DFT results

Compound; Space group; System; Theory; Remark; Result; observed
Cs5F4Cl; C2/m; +1.12% shear strain between [100] and [010]; DFT (r2SCAN); -; "average nearest-neighbor distance ⟨dNN⟩ 3.005 Å; minimum distance from F to its nearest neighbors 2.932 Å; longest F–neighbour distance in the first coordination sphere 3.345 Å"; -
TiNb2Mo3; Amm2; -; DFT (PBEsol); -; "aggregate compressional wave velocity VP 5.778 km s⁻¹; aggregate shear-wave velocity VS 2.711 km s⁻¹; Debye temperature (elastic) 360.2 K"; -
Sc3InGaN5; Imm2; -; DFT (LDA); doubtful; mh* (harmonic average over directions) 0.443 m_0; -
La3Bi6SbAs2; C2/m; +1% biaxial strain in the (010) plane, other dimensions held; DFT (r2SCAN); without LO-TO splitting; highest phonon wavenumber at q = 0 (without LO–TO splitting) 131 1/cm; -
Ti2CrH2; I4/mmm; -; hybrid DFT (HSE06); -; atomic volume 9.7 Å3/atom; -
Mg2Zn3Se5; R3m; -; revM06; -; calculated direct band gap 4.265 eV; -
Ge2SnS2Se; P3m1; -; HSEsol; -; calculated electronic band gap 0.44 eV; -
ZrRuI6; P31m; -; vdW-DF2; -; atomic volume 38.1 Å3/atom; -
TaCu2; Fmmm; -; DFT (PBEsol); doubtful: it relaxed to a cell whose proportions differ from the given one's by over 8%; ΔEf 0.09 eV per atom; -
HfZr3C; Pm-3m; -; DFT (PBEsol); -; bulk modulus K 138 GPa; -
WC; P2_1/m; -; DFT (PBEsol); -; "lattice parameter along the a axis 3.026 Å; cell parameter along the b axis 2.965 Å; length of lattice vector c 5.117 Å; theoretical density 14.83 g/cm3; average nearest-neighbor distance ⟨dNN⟩ 2.124 Å; average distance d_avg from W to the 5 nearest atoms 2.134 Å"; WC (simple hexagonal, P-6m2): density 15.7 g/cm³
Bi2S3; P2_1/m; on the lattice of Bi2Se3; PET-OMat-S (machine-learned potential); without LO-TO splitting; highest phonon wavenumber at q = 0 (without LO–TO splitting) 253 1/cm; -
Cs3Ta2BiO9; P-3m1; -; DFT (PBEsol); -; "G_VRH 104.0 GPa; Young's modulus E in the Hill approximation 252.4 GPa; C11 284.4 GPa; C12 77.36 GPa; C13 79.15 GPa"; -
La2RuAgC; P4/mmm; -; PBEsol+DMFT; -; calculated electronic band gap 0.00 eV; -
MgRuAl; Pmmm; -; DFT (r2SCAN); -; "density of electronic states g(E) within roughly 0.2 eV on either side of the Fermi level 0.334 states/eV per atom; ⟨vF⟩ 7.341 10⁵ m/s; spin polarisation in the vicinity of the Fermi level 4.11 %; max. atomic spin moment ms 0.348 μB"; -
Ga3P2As; P3m1; -2.25% biaxial strain in the (0001) plane; MS2; -; atomic volume 20.7 Å3/atom; -
Ba2Y2AsP; Imma; -; DFT (r2SCAN); -; ΔEf -1.03 eV per atom; -
PdAu2In; P4/mmm; -; PBEsol+SOC; -; density of electronic states g(E) within roughly 0.2 eV on either side of the Fermi level 0.457 states/eV per atom; -
CTiV; P-3m1; 2 + 2 superlattice; PET-MAD-S 1.6 (machine-learned potential); -; atomic volume 11.9 Å3/atom; -
Ba2WMoO8; I-4; -; DFT (PBEsol); -; εs 9.8; -
CuAu3Sb8; C2/m; -; DFT (r2SCAN); -; ΔEf -0.01 eV per atom; -
Rh2Cd3AuZn6; I4mm; -; PET-OMat-S (machine-learned potential); -; bulk modulus K 83 GPa; -
Al5P2As2Bi; R3m; -; DFT (r2SCAN); -; ΔEf -0.48 eV per atom; -
Rb4RhO4; C2/m; -; hybrid DFT (HSE06); doubtful; mh* (harmonic average over directions) 5.160 m_0; -
alpha-Ti; P6_3/mmc; +1% uniaxial strain along [11-20]; DFT (LDA); -; atomic volume 16.2 Å3/atom; unstrained Ti (P63/mmc): volume 17.64 Å³/atom (diffraction)
K2MgH3F; Immm; -; DFT (PBEsol); -; εs 7.6; -
SnGe4; Imma; -1.2% biaxial strain in the (100) plane; SOGGA; -; density of electronic states g(E) within roughly 0.2 eV on either side of the Fermi level 0.055 states/eV per atom; -
Au2AgNiIn2; C2; +1% biaxial strain in the (010) plane; PET-OMat-S (machine-learned potential); -; atomic volume 19.0 Å3/atom; -
Hg3Se2Te; P3m1; -; DFT (PBEsol); -; ΔEf -0.17 eV per atom; -
Nb3Pt4; I4/mmm; -; MACE-MPA-0 (machine-learned potential); -; lowest zone-center optical phonon frequency (negative if imaginary) 57.48 1/cm; -
Sr3V2O8; R-3m; -; PET-OMAD-S+D3(BJ) (machine-learned potential); -; atomic volume 13.4 Å3/atom; volume 14.10 Å³/atom (diffraction)
La3O4At; P4/mmm; -; hybrid DFT (HSE06); -; calculated electronic band gap 3.88 eV; -